First-principles data

[LDA] fluorite-type cobalt disilicide (Fm-3m), uniaxial [110] strain of -1.5%: DOS within ~0.2 eV of EF = 0.330 states/eV per atom, average Fermi velocity = 7.626 10⁵ m/s, strain energy per atom = 1.628 meV per atom, uniaxial normal stress (compression negative) = -2.791 GPa
[PBEsol] NbMoO5 (niobium molybdenum oxide) (Amm2), (001) biaxial strain, ε∥ = -2.25%, ε⊥ = 0: DOS within ~0.2 eV of EF = 0.320 states/eV per atom, spin polarisation near the Fermi level = -3.51 %, strain energy per atom = 24.56 meV per atom, mean in-plane stress (negative in compression) = -13.14 GPa
[r2SCAN0] KTlCr2F6 (Fm-3m), +3% biaxial strain in the (001) plane: magnetic moment = 0.80 μB per atom
[PET-OMat-S (machine-learned potential)] PdNiSi4 (palladium nickel silicide) (R-3m) (remark: doubtful: it relaxed to a cell whose proportions differ from the given one's by over 8%): shear modulus (VRH average) = 32.08 GPa, VRH Young's modulus = 89.03 GPa, elastic tensor component C11 = 184.7 GPa, elastic tensor component C12 = 113.5 GPa, elastic tensor component C13 = 104.1 GPa, elastic tensor component C33 = 178.1 GPa
[PBEsol] Li2AuSn (F-43m), at 4.5 GPa: calculated band gap = 0.00 eV
[PBEsol] Fe2PtPd (Pmm2), no spin: a = 3.668 Å, cell length b = 3.694 Å, unit cell dimension c = 10.98 Å, crystal density = 13.84 g/cm3, mean distance to the closest neighbouring atom = 2.531 Å
[HSE06@PBE] GeSi5N8 (Pm), (001) biaxial strain, ε∥ = -2.4%, ε⊥ = 0: calculated band gap = 5.82 eV
[HSE06@PBE] AlIn7P7As (Pm), +1.5% (001) biaxial strain: calculated band gap = 1.18 eV
[PBEsol] NaMgP (sodium magnesium phosphide) (P63mc): volume = 24.6 A^3/atom
[PET-MAD-S 1.6 (machine-learned potential)] gray selenium: shear modulus (VRH average) = 4.65 GPa, VRH Young's modulus = 11.62 GPa, elastic tensor component C11 = 6.42 GPa, elastic tensor component C12 = 2.09 GPa, elastic tensor component C13 = 6.34 GPa, elastic tensor component C33 = 59.44 GPa [expt.: shear modulus = 6.46 GPa (gray), Young's modulus = 23.4 GPa (hexagonal, isotropic average of single-crystal elastic constants, ultrasonics), C11 = 18.6 GPa (trigonal, single crystal, 298 K), C12 = 6.6 GPa (single crystal), C13 = 26.2 GPa (hexagonal, single crystal, 300 K), C33 = 74.1 GPa]
[PBEsol] TaSiC2 (P3m1), P3m1-type order, 38% pairs of dissimilar atoms: crystal density = 7.940 g/cm3, mean distance to the closest neighbouring atom = 1.961 Å, a = 3.206 Å, unit cell dimension c = 21.91 Å
[TPSS] GeSi3C3Sn (P3m1), at 9 GPa: volume = 13.4 A^3/atom